First-principles data

With HSE06@PBE, we obtain for HfZrS<sub>3</sub>Se (P3m1, #156) a calculated widest gap in the density of states around E<sub>F</sub> of 1.411 eV and a calculated energy gap between occupied and unoccupied states of 1.411 eV. Calculations on plumbous oxide (P4/nmm, #129) with HSE06 yield a calculated electronic band gap of 2.02 eV. As measured, it has a band gap of 1.96 eV (α, direct). Calculations on Ga<sub>Mn</sub> in rutile manganous fluoride (1/8 substitution) with r²SCAN (remark: doubtful) yield a calculated widest gap in the density of states around E<sub>F</sub> of 1.076 eV. Experiment gives undoped MnF2 (rutile, P42/mnm) a band gap of 9.0 eV. With r2SCAN+D3(BJ)-ATM, we obtain for V<sub>Ti</sub><sup>×</sup> in HfZr<sub>2</sub>TiO<sub>8</sub> (I-4, #82) (48-atom cell, μ<sub>i</sub> = μ<sub>i</sub>(pure element)) a ΔE<sub>f</sub> of 15.82 eV. With PBE, we obtain for the (010) surface of orthorhombic MgSiN2 (Pna21) (6.5 Å film) a calculated electronic band gap of 2.62 eV. As measured, bulk MgSiN2 (wurtzite-type superstructure, orthorhombic, Pna21) has a band gap of 5.6 eV (powder, X-ray absorption and emission spectroscopy). With RPBE, we obtain for BiRuO3 (R3c) (remark: doubtful) a DOS within ~0.4 eV of E<sub>F</sub> of 0.623 states/eV per atom. Calculations on As<sub>Ga</sub><sup>×</sup> (site 5 of 7) in Ga<sub>7</sub>PAs<sub>4</sub>Sb<sub>2</sub> (Cm, #8) (42-atom cell, μ<sub>i</sub> = μ<sub>i</sub>(pure element)) with LDA (remark: doubtful: it includes the strain energy of another functional's geometry) yield a ΔE<sub>f</sub> of 1.92 eV. Calculations on a (0001) film of Ti3Pb (about 10 Å thick) with PBEsol (remark: doubtful: the cells may be in different spin or electronic states, so their differences needn't come from the stated change) yield an E<sub>vac</sub> − E<sub>F</sub> of 4.30 eV. With LDA, we obtain for WMoC2 (P-3m1) a unit cell dimension a of 2.872 Å and a lattice parameter c of 5.656 Å. With LDA, we obtain for a 2D slab of TiSn<sub>2</sub>Se<sub>6</sub> (C2/m, #12) (2-layer slab) an E<sub>vac</sub> − E<sub>F</sub> of 5.90 eV. With PBEsol, we obtain for the (11-20) ordered SnSe<sub>0.2</sub>Te<sub>0.8</sub> surface (R-3m, #166) (thickness t = 8.8 Å) an electron affinity (EA) of 4.06 eV. With PBE, we obtain for the (11-20) cobalt monotelluride surface (P6<sub>3</sub>/mmc, #194) (thickness t = 3.9 Å) an E<sub>vac</sub> − E<sub>F</sub> of 4.30 eV.